First-principles data

hexagonal WO3 (P6/mmm, #191), pressure: 10 GPa; PBE; calculated energy band gap 0.68 eV [experiment: WO3 (hexagonal, P6/mmm): band gap 2.74 eV (nanostructure, UV-vis diffuse reflectance)]
orthorhombic PbHfCSn (Pmm2, #25), using the PbVCSn cell parameters; r2SCAN+rVV10; density of states within about 0.2 eV of the Fermi energy 0.465 states/eV per atom
SnPO3 (C2/m); rev-vdW-DF2; average electron effective mass 0.54 m₀
HfSSe, sheet; LDA; minimum optical phonon frequency ω_min at the Γ point (imaginary modes negative) 108.4 cm-1